[HSE06] Zr₄AgGa in I422, -1.6% uniaxial strain along [100]: calculated band gap = 0.00 eV
[B1WC] Ge2S3Se in Pm, -2% biaxial strain in the (100) plane: calculated band gap = 0.84 eV
[r2SCAN] LiScS2 in P-3m1: calculated band gap = 1.75 eV
[SG4] Cd₂Al in Cmmm, on the lattice of Zn2Al: calculated band gap = 0.00 eV
[N12-SX] In2TaNbO8 in P2, -0.75% biaxial strain in the (010) plane: calculated band gap = 5.18 eV
[LDA (VWN)] MgSn2S3 in I4/mmm: calculated band gap = 0.39 eV
[r2SCAN] Nb2TiSnS8 in P-1: calculated band gap = 0.00 eV
[B3PW91] Cs2PdH4 in P42/mnm, +3.6% uniaxial strain along [001]: calculated band gap = 4.56 eV
[BEEF-vdW] 2H-MoTe2 in P63/mmc, -3% biaxial strain in the (0001) plane: calculated band gap = 0.72 eV [experiment: unstrained MoTe2 (2H, P63/mmc): band gap = 0.88 eV (300 K, infrared measurement at ambient conditions)]
[r2SCAN] In₄S₄TeSe in Imm2: calculated band gap = 1.94 eV
[PBEsol] K₂SrSnTe₄ in I-42m, -0.75% uniaxial strain along [100]: calculated band gap = 0.81 eV
[WC] CuIn3Sb2Te2 in P-4m2: calculated band gap = 0.00 eV
[r2SCAN] Rb₂HgGeSe₄ in I-42m, -1.5% biaxial strain in the (100) plane: calculated band gap = 1.83 eV
[PBEsol] Ag₃AsSe₄ in P-43m: calculated band gap = 0.00 eV
[r2SCAN+D3(BJ)-ATM] HfZrInN in P-3m1: calculated band gap = 0.00 eV
[LC-ωPBE] SnSi₂Ge₃ in Cm, +1% biaxial strain in the (001) plane: calculated band gap = 4.84 eV
[HSE06] lanthanum yttrium oxide (LaYO₃) in P-6m2: calculated band gap = 3.15 eV
[PBEsol] Zn₃TeS₂ in I2₁2₁2₁, +1% biaxial strain in the (001) plane: calculated band gap = 0.97 eV
[DD-r2SCANH] NiYScSiO₆ in R3: calculated band gap = 6.37 eV
[DSH] Sb₂Se₂BrCl in Cm: calculated band gap = 1.51 eV
[HSE06] Zr2MoPt in Fm-3m: calculated band gap = 0.00 eV
[r2SCAN-L] YRhCuSi₂ in I-4m2: calculated band gap = 0.00 eV
[r2SCAN+D3(BJ)-ATM] Zr3Nb3C4 in C2: calculated band gap = 0.00 eV
[DD-RSH-CAM] Cs₃KLi₂P₂ in Pm, +2.25% shear strain between [001] and [010]: calculated band gap = 2.00 eV
[PBEsol] In₂Ga₃BP₆ in Pmm2: calculated band gap = 0.25 eV
[HSE12s] Zr₄PtGa in I422: calculated band gap = 0.00 eV
[HSE06] CsInO₂ in R-3m: calculated band gap = 3.61 eV
[LDA] In4AuAs5 in Imm2: calculated band gap = 0.00 eV
[B1WC] half-Heusler TiPtGe in F-43m, +1.5% uniaxial strain along [110], other dimensions held: calculated band gap = 1.73 eV
[MS2] Cs₂SiCl₆ in Fm-3m: calculated band gap = 3.96 eV
[PBEsol] ordered InAs₀.₂₅P₀.₇₅ in Cm: calculated band gap = 0.35 eV
[DD-RSH-CAM] r-boron nitride, +1% uniaxial strain along [11-20]: calculated band gap = 6.39 eV [experiment: unstrained BN (3-layer polytype, R3m): optical gap = 5.95 eV (8 K, micro-photoluminescence)]